When CuC$_2$NH$_2$Br (space group P$\bar{1}$, No. 2) (+1.2% biaxial strain in the (010) plane) is calculated with rVV10, the lowest zone-centre optic mode frequency (negative when imaginary) is 36.49 1/cm. We ran HSEsol on barium diazenide (space group C2/c, No. 15) and found that its V/N is 17.7 Å^3/atom. Measurements on BaN2 (C2/c) find a volume of 18.37 Å³/atom (295 K, diffraction). When alpha-oxygen (O) (at 3 GPa) is calculated with rVV10, the magnetization M is 1.00 Bohr magnetons per atom. When Au2InAlS2Se2 (space group P1) is calculated with DFT (PBEsol), the K$_0$ is 34 GPa. We ran HSE06 hybrid DFT on Ca2FeCo3Si2P2 (space group C2) (+2.4% biaxial strain in the (001) plane) and found that its V/N is 14.6 Å^3/atom. We ran rVV10 on ZrMoSe$_3$Te (space group P3m1, No. 156) and found that its K$_0$ is 42 GPa. When Sc$_5$FeSe$_6$ (space group P$\bar{3}$1m, No. 162) is calculated with r2SCAN meta-GGA (remark: not the ground state), the V/N is 20.2 Å^3/atom. When HfMo$_2$N (space group P4/nmm, No. 129) is calculated with PET-OMat-S (machine-learned potential) (remark: without LO-TO splitting), the ω$_{max}$(Γ) is 548 1/cm.